BaMnF5 (P212121): calculated and measured properties

Volume. In the lab it is 14.30 Å³/atom (diffraction). Calculations give 14.22 Å³/atom with r2SCAN+U, 15.87 Å³/atom with PBE+U and 13.82 Å³/atom with r2SCAN+rVV10.